Simulation summary

## tricalcium disilicate [Ima2]
an estimate of Ce³⁺'s light (r2SCAN+U ΔSCF and a learned potential's force constants, scaled to measurement) results
est. Ce(III) 5d-to-4f transition energy in emission: 3.10 eV

## CaLaCu4 [C2/m]
r2SCAN results
atomic volume: 19.1 Å3/atom

## KMg2(BF4)F4 [P21/m]
r2SCAN results
magnetic moment: 0.00 μ_B/atom

## Sc6Pd7Al16 [R3m]
r2SCAN results
G-modulus: 55 GPa
Young modulus: 143 GPa

## Ba2ZrWO6 [Fm-3m]
r2SCAN results
atomic volume: 14.1 Å3/atom

## Sc4Zr9S24 [P-31m], (0001) face
r2SCAN+rVV10 results
remark: may be polar
E_surf: 0.37 J m⁻²

## Eu4As2O [I4/mmm], (103) surface
RPBE results
non-dissociative N2 adsorption energy with the RPBE functional: -0.47 eV

## LiSrAs [P-6m2]
r2SCAN+rVV10 results
atomic volume: 23.9 Å3/atom
measured: LiSrAs (Pnma): volume 23.13 Å³/atom (295 K, diffraction)

## tetragonal Nb5Ge3
r2SCAN results
G-modulus: 114 GPa
Young modulus: 287 GPa

## Ag2MgSnO4 [C2/c]
r2SCAN+rVV10 results
atomic volume: 13.2 Å3/atom

## GaAl3O6 [P-1]
HSE06 results
E_f: -2.84 eV/atom

## Rh2WO6 [P-31m], (10-11) face
PBEsol results
work function: 6.56 eV

## BaFe3CuAs3 [Pccm]
r2SCAN results
largest atomic magnetic moment: 3.08 μ_B
spontaneous magnetization: 0.00 T
abs(P(EF)): 0.00 %
energy by which FM order is favored over the best competing order: -94 meV per magnetic atom

## Sr2MgMoO6 [Fm-3m]
r2SCAN results
ρ_calc: 5.28 g/cm³
cohesive energy of the solid: 5.69 eV/atom

## YHf3N4 [P63/mmc]
r2SCAN results
elongation of the crystal's equilibrium form: 1.16
Wulff shape flatness: 1
largest {hkl} Wulff area fraction: 37 %
Wulff-averaged surface energy: 1.95 J m⁻²
nanoparticle formation energy (size 5 nm): -1.720 eV/atom
equilibrium crystal shape (ECS) sphericity Ψ: 0.94

## Ca3CoAs4O14 [C2], neutral O vacancy
r2SCAN+U results
M_tot(with vacancy) − M_tot(pristine): 0.00 μ_B